Task: estimate the DFT-PBEsol result for FeCoB₂ (P2₁/m).
Answer: a-axis lattice constant 3.921 Å, b-axis length 3.002 Å, unit cell dimension c 5.182 Å, crystal density 7.425 g/cm3, mean nearest-neighbour (NN) spacing 1.950 Å and interaxial angle β in the conventional cell 90.65 degrees

Task: estimate the DFT-PBE result for Mg3Zn4O7 (R3m).
Answer: a-axis lattice constant 3.268 Å, unit cell dimension c 55.93 Å, crystal density 4.300 g/cm3 and mean nearest-neighbour (NN) spacing 1.997 Å

Task: estimate the DFT-PBEsol result for FeAlF₅ (Immm).
Answer: a-axis lattice constant 3.563 Å, b-axis length 6.184 Å, unit cell dimension c 7.436 Å, crystal density 3.605 g/cm3 and mean nearest-neighbour (NN) spacing 1.817 Å
In experiments on FeAlF5 (Immm), a = 3.557, b = 6.203, c = 7.429 Å (diffraction, on the paper's own axes).

Q: What does DFT-PBE give for HfZr₂O₆ (P-3m1) (at 4 gigapascals)?
A: The a-axis lattice constant is 3.592 Å, the unit cell dimension c is 8.802 Å, the crystal density is 7.713 g/cm3, the mean nearest-neighbour (NN) spacing is 2.196 Å, the shortest Zr nearest-neighbour distance is 2.201 Å and the maximum first-shell bond length around zirconium is 2.209 Å.

Task: estimate the DFT (LDA) result for OsCoSb4 (P2/m) (-1% biaxial strain in the (001) plane).
Answer: a-axis lattice constant 5.684 Å, b-axis length 3.210 Å, unit cell dimension c 6.519 Å, crystal density 10.28 g/cm3, mean nearest-neighbour (NN) spacing 2.516 Å and shortest Sb nearest-neighbour distance 2.488 Å

Q: What does DFT-PBEsol give for In₃Ag₅O₄ (C2/m) (at 3 gigapascals)?
A: The a-axis lattice constant is 10.17 Å, the b-axis length is 6.186 Å, the unit cell dimension c is 7.548 Å, the crystal density is 7.443 g/cm3, the mean nearest-neighbour (NN) spacing is 2.256 Å and the shortest O nearest-neighbour distance is 2.074 Å.

Task: estimate the DFT-PBEsol result for Hf₂ZrTiO₈ (P-42m) (biaxially strained by +1.5% in the (001) plane).
Answer: a-axis lattice constant 5.113 Å, unit cell dimension c 4.992 Å, crystal density 7.941 g/cm3, mean nearest-neighbour (NN) spacing 1.992 Å, shortest Zr nearest-neighbour distance 2.075 Å and maximum first-shell bond length around zirconium 2.378 Å

Task: estimate the DFT-PBE result for Zn₂SnGeN₄ (Pc) (uniaxial strain ∥ [001]: +0.75%).
Answer: a-axis lattice constant 5.393 Å, b-axis length 6.653 Å, unit cell dimension c 5.742 Å, crystal density 6.096 g/cm3, mean nearest-neighbour (NN) spacing 1.971 Å and shortest N nearest-neighbour distance 1.882 Å

Task: estimate the DFT-PBEsol result for NbW₃O₈ (Cmmm) (uniaxial strain ∥ [001]: +3%) (remark: doubtful: the cells may differ in a second way, such as a distortion that only some of them made, so their differences needn't come from the stated change).
Answer: a-axis lattice constant 6.908 Å, b-axis length 6.953 Å, crystal density 9.411 g/cm3, mean nearest-neighbour (NN) spacing 1.985 Å, shortest O nearest-neighbour distance 1.956 Å and maximum first-shell bond length around oxygen 2.101 Å

Q: What does DFT-PBE give for GaBP2 (P-4m2)?
A: The a-axis lattice constant is 3.509 Å, the unit cell dimension c is 10.33 Å, the crystal density is 3.720 g/cm3 and the mean nearest-neighbour (NN) spacing is 2.149 Å.

Task: estimate the DFT-r2SCAN result for Pb2AlBiO6 (Fm-3m).
Answer: a-axis lattice constant 7.999 Å, crystal density 9.686 g/cm3, mean nearest-neighbour (NN) spacing 2.114 Å, shortest Pb nearest-neighbour distance 2.829 Å and maximum first-shell bond length around lead 2.829 Å

Q: What does DFT-PBE give for cubic SrVO₃ (non-spin-polarized)?
A: The a-axis lattice constant is 3.864 Å, the crystal density is 5.369 g/cm3 and the mean nearest-neighbour (NN) spacing is 2.092 Å.
Measurements on SrVO3 (perovskite, Pm-3m) find a = 3.841 Å (powder diffraction).